First-principles data

## hexagonal perovskite BaNiO3
r2SCAN meta-GGA results
r2SCAN gap without the coupling: 1.66 eV

## Zn3OF4 [Cc]
r2SCAN meta-GGA results
r2SCAN gap without the coupling: 2.55 eV

## BaGeS3 [P21/c]
r2SCAN meta-GGA results
r2SCAN gap without the coupling: 1.97 eV

## LiAg2Br2Cl [Cmc21]
r2SCAN meta-GGA results
r2SCAN gap without the coupling: 2.51 eV

## Li2ZrCl6 [R-3]
r2SCAN meta-GGA results
r2SCAN gap without the coupling: 3.95 eV

## Bi2Te3 [C2/m]
r2SCAN meta-GGA results
r2SCAN gap without the coupling: 0.36 eV
measured: Bi2Te3 (trigonal, R-3m): band gap 0.13 eV

## Na2MoO2F4 [P21/c]
r2SCAN meta-GGA results
r2SCAN gap without the coupling: 4.00 eV

## C11H15N3O7 [P-1]
r2SCAN meta-GGA results
r2SCAN gap without the coupling: 2.38 eV

## CsAu2F7 [C2/c]
r2SCAN meta-GGA results
r2SCAN gap without the coupling: 2.40 eV

## beta-Rb2C2O4
r2SCAN meta-GGA results
r2SCAN gap without the coupling: 3.41 eV

## Ti2Rh2SbAs [Pm]
r2SCAN meta-GGA results
r2SCAN gap without the coupling: 0.95 eV

## PbMgF4 [Cmc21]
r2SCAN meta-GGA results
r2SCAN gap without the coupling: 5.45 eV

## Lu3NbO7 [P-1]
r2SCAN meta-GGA results
r2SCAN gap without the coupling: 3.07 eV
measured: Lu3NbO7 (alloy, Fm-3m): band gap 3.8 eV (absorption edge in optical transmission)

## Na3LaY2Te6 [C2/m]
r2SCAN meta-GGA results
r2SCAN gap without the coupling: 1.64 eV

## C6H8Cu2Mo3N6O10 [P-1]
r2SCAN meta-GGA results
r2SCAN gap without the coupling: 1.59 eV

## PS2 [C2]
r2SCAN meta-GGA results
r2SCAN gap without the coupling: 2.05 eV

## C17H16O5 [P-1]
r2SCAN meta-GGA results
r2SCAN gap without the coupling: 1.95 eV

## Sr3ScBi3 [C2/m]
r2SCAN meta-GGA results
r2SCAN gap without the coupling: 0.91 eV

## BaCuSi2As3 [Pnma]
r2SCAN meta-GGA results
r2SCAN gap without the coupling: 0.82 eV

## BaBeP2O7 [P-1]
r2SCAN meta-GGA results
r2SCAN gap without the coupling: 6.61 eV

## Rb3Mg2I2Br5 [I4/mmm]
r2SCAN meta-GGA results
r2SCAN gap without the coupling: 3.75 eV

## Sr4HfO6 [R-3c]
r2SCAN meta-GGA results
r2SCAN gap without the coupling: 4.33 eV

## ordered Sr0.25Ca0.75S [P4/mmm]
r2SCAN meta-GGA results
r2SCAN gap without the coupling: 2.83 eV

## Na2AgScCl6 [R3]
r2SCAN meta-GGA results
r2SCAN gap without the coupling: 3.33 eV

## C4H4O4Pb [P21/c]
r2SCAN meta-GGA results
r2SCAN gap without the coupling: 3.85 eV

## Tl2Zr(PO4)2 [P-3]
r2SCAN meta-GGA results
r2SCAN gap without the coupling: 4.41 eV

## C13H16N4O2 [P-1]
r2SCAN meta-GGA results
r2SCAN gap without the coupling: 2.86 eV

## C11H6Cl2FN [P-1]
r2SCAN meta-GGA results
r2SCAN gap without the coupling: 3.48 eV